{"compound": "ordered Al0.25In0.75P", "space_group": "Pm-3m, No. 221", "method": "MVS", "calculated Eg [eV]": 0.00, "lab value": "Al0.25In0.75P (alloy, P63mc): band gap 2.05 eV (nanostructure, 300 K, cathodoluminescence)"}
{"compound": "WTiS2Se2", "space_group": "R3m, No. 160", "system": "on the lattice of WSnS2Se2", "method": "SCAN+rVV10", "density of states within about 0.2 eV of the Fermi energy [states/eV per atom]": 0.390}